Calculated properties

compound & space group & system & theory & remark & result & experiment \\
\hline
L10 NiFe & - & (100) in-plane biaxial strain of +3% & GGA-PBE & - & DOS near EF (about ±0.2 eV) 0.654 states/eV per atom; average band velocity magnitude at EF 4.562 10⁵ m/s; spin polarisation in the vicinity of the Fermi level -37.08 %; largest single-site spin moment (m_max) 2.606 μ_B & unstrained Fe0.5Ni0.5 (alloy, Fm-3m): ordered moment = 2.6 μB (for Fe, neutron diffraction and magnetometry) \\
Ge3ZrSn2O9 & #164 & - & GGA-PBE & - & lowest zone-center optical phonon frequency (negative if imaginary) -231.2 cm-1 & - \\
Sb2SiWO8 & #6 & - & PBE0@PBE & - & calculated bandgap 4.1 eV & - \\
Hf2Ta3C5 & R-3m & - & SevenNet-l3i5 (machine-learned potential) & - & ΔHf -0.8 eV atom⁻¹ & - \\
Sn2GeSiO8 & C2/m & - & SevenNet-l3i5 (machine-learned potential) & - & cell volume per atom 11 Å^3/atom & - \\
Zr2V3N5 & #166 & - & GGA-PBE & - & net magnetization 0.0 Bohr magnetons per atom & - \\
GeSi4C4Sn & #44 & (001) in-plane biaxial strain of +2%, no out-of-plane cell relaxation & GGA-PBE & doubtful & E_strain 10.74 meV/atom & - \\
In2GaAs3 & P63mc & -0.5% biaxial strain in the (0001) plane & PET-MAD-S 1.6 (machine-learned potential) & - & E_strain 0.475 meV/atom; average of the two in-plane principal stresses (tension taken as positive) -0.603 GPa & - \\
Sr2NiCoO6 & #123 & - & SevenNet-0 (machine-learned potential) & - & cell volume per atom 12 Å^3/atom & - \\
SnSiO4 & Pmma & at 3 GPa & HSE06@PBE & - & calculated bandgap 4.4 eV & - \\
AuAg7InSb & #6 & - & GGA-PBEsol & - & DOS near EF (about ±0.2 eV) 0.296 states/eV per atom & - \\
aluminum nitride & - & - & LDA & without LO-TO splitting & highest Γ-point phonon frequency 730 cm-1 & AlN (F-43m): highest zone-centre phonon = 646 cm⁻¹ (film, infrared spectroscopic ellipsometry) \\